First-principles data

## LaRuSn3 (space group Pm-3n)
r²SCAN results
net spin moment: 0.0 μB per atom

## antimony nitride (space group R3m)
r²SCAN results
volume: 20 Å³ per atom

## stannous sulfate (space group Pnma)
r²SCAN results
compression modulus: 17 GPa

## Li3Hf2Zr2Ni4In3Pb (space group Cm)
HSE results
theoretical min. direct gap: 0.63 eV
density: 9.11 g cm⁻³
signed distance to the hull of all other phases (positive above): 44 meV atom⁻¹

## Mg2Mn(CN2)3 (space group P-3m1), temperature: 300, mass of: Mg, mass: 54.9
Boltzmann equation in r2SCAN, with Mg's mass set to 54.9 results
mean fractional linewidth ⟨Γ/ω⟩ at T = 300 K from the phonon BTE (r2SCAN, one element assigned a different mass): 1.80 %
relative coherence contribution to the lattice thermal conductivity at 300 K (BTE, r2SCAN, one element's mass changed): 5.00 %
r2SCAN BTE 4ph share of heat-carrying phonon scattering at T = 300 K with mass substitution on one element: 18.0 %
Λ50 at 300 K (phonon BTE, r2SCAN, mass of one element changed): 21.1 nm

## IrPTe (space group P2_13)
r²SCAN results
compression modulus: 168 GPa

## Zr5C4O(0001) surface (space group R-3m)
r²SCAN results
surface energy γ: 1.2 J m-2

## Cd2Si3Se8 (space group P-4)
r²SCAN results
ΔHf: -0.6 eV per atom

## ZnSc26N27 (space group Fm-3m)
r²SCAN results
modulus of rigidity (G): 156 GPa
Young's modulus: 375 GPa

## CdInGaSnN4 (space group Pc)
r2SCAN+rVV10 results
ΔHf: -0.2 eV per atom

## NaGeB6 (space group Cmce)
r²SCAN results
density: 3.48 g cm⁻³
signed distance to the hull of all other phases (positive above): 31 meV atom⁻¹
cohesive energy (E_coh): 5.33 eV per atom

## cadmium chloride (space group P-3m1)
HSE06+D3 results
theoretical min. direct gap: 5.08 eV
density: 4.18 g cm⁻³
lab value: CdCl2 (R-3m): band gap 6.4 eV (single crystal, near-normal-incidence reflectance); CdCl2 (hexagonal, R-3m): density 4.047 g/cm³ (298 K)

## KNaRuOsO6 (space group R-3)
r2SCAN+rVV10 results
volume: 13 Å³ per atom

## B2O3NH3 (space group R3)
r²SCAN results
net spin moment: 0.0 μB per atom

## Ni3H2Se (space group I4/mmm)
GGA-PBEsol results
density: 7.24 g cm⁻³
signed distance to the hull of all other phases (positive above): 10 meV atom⁻¹
DOS at the Fermi level: 0.56 per eV per atom

## Zn2TiGeN4 (space group I-4)
r²SCAN results
density: 5.47 g cm⁻³
signed distance to the hull of all other phases (positive above): 26 meV atom⁻¹
cohesive energy (E_coh): 4.51 eV per atom